formula, space group, case, theory, remark, result, observed
Ca₆Mg₂N, No. 225, -, r²SCAN, -, computed E_gap 0.00 eV, -
AgSbTe, C2/m, -, HSE, -, computed E_gap 0.00 eV, -
ordered K₀.₅Na₁.₅HfO₃, No. 193, -, r²SCAN, -, elastic shear modulus 26 GPa; E-modulus 70 GPa, -
BaGa2GeSe6, P1, -, r²SCAN, -, E_form -0.99 eV/atom, -
Al₃CaPd₃Y₂, No. 38, -, r²SCAN, -, "r2SCAN logarithmically averaged phonon energy ħω_log 12.8 meV; λL (clean limit, r2SCAN) 60 nm; intrinsic coherence length ξ0 from r²SCAN 727 nm; λ⟨ω²⟩ (r2SCAN) 132 meV²", -
GeTe₂Y₃, No. 71, -, "derived from the Boltzmann equation for a metal (on r²SCAN's electron-phonon coupling, with PBEsol's spin-orbit correction)", -, electron–phonon resistivity ρe-ph at 300 K times mass density 146.4 μΩ cm g/cm³, -
AlCo₃Lu₂, No. 166, -, r²SCAN, the magnetic order is undecided, largest atomic magnetic moment 1.61 μB; μ0M 0.48 T; magnitude of the spin polarization at the Fermi level 28 %; energy change from FM to the most stable non-FM ordering 2 meV per magnetic atom, -
M'-type yttrium tantalate, -, -, "Meep, on r²SCAN with the gap of HSE06", -, 193 nm extinction ratio as a wire-grid polarizer 7.2 dB; wire-grid transmission for the passed polarisation at 193 nm 37 %, -
In₂SbTi₅, No. 140, -, r²SCAN, -, E_form -0.26 eV/atom, -
InRuSc₂, No. 225, -, r²SCAN, -, incompressibility 113 GPa, -
scandium sulfate, No. 148, -, r²SCAN, -, mean atomic volume 14.7 A^3/atom, Sc2(SO4)3 (R-3c): volume = 14.46 Å³/atom (diffraction)
SrScSi4N7, P63mc, "gap: G0W0, wavelength: 193, period: 100, width: 30, height: 150", "r²SCAN with the gap of G0W0@r²SCAN, with independent particles", -, real part of the film's complex refractive index at 193 nm 2.61; optical constant k of the film at 193 nm 0.58, -
BaCu2Sn2, C2/m, -, r²SCAN+rVV10, -, elastic shear modulus 31 GPa; E-modulus 76 GPa, -
HfO₄Zn₂, No. 91, -, HSE, -, static relative permittivity 15.1, -
Hf3SnO8, P2, -, HSE, -, E_form -3.12 eV/atom, -
3R-NbS2, R3m, "wavelength: 633, thickness: 10", r²SCAN, -, smallest eigenvalue of the plasma frequency tensor 0.55 eV; intermediate-to-maximum principal plasma frequency ratio 1; spectral width of the transparent region above the lowest plasmon frequency 0.42 eV; reflectivity at 633 nm 25 %; LSPR quality factor −ε′/ε″ (λ = 633 nm) 0.00; L* value 59, -
ordered GeSe₀.₇₅S₀.₂₅, No. 31, -, r²SCAN+rVV10, -, mass density 5.21 g/cm3; decomposition energy (negative if stable) 75 meV per atom; E_coh per atom 3.60 eV/atom, -
Mg₂Te₃Zn (101), No. 9, -, r²SCAN+rVV10, -, specific surface energy 0.45 J/m^2, -
PtSi3P2, P1, -, r²SCAN, -, r2SCAN high-frequency relative permittivity 16.28, -
Ca5Ge3O11, P-1, -, r²SCANh, -, static relative permittivity 10.6, -
O₂PdRb₃, No. 58, -, r²SCAN, -, mean atomic volume 25.3 A^3/atom, -
AgPt2Se3, P-3m1, -, r²SCAN+rVV10, -, elastic shear modulus 26 GPa; E-modulus 69 GPa, -
BiTeSe4, P2/m, -, rev-vdW-DF2, -, net spin moment 0.00 μB/atom, -
CNTa₂, No. 123, -, r²SCAN, -, mean atomic volume 10.8 A^3/atom, -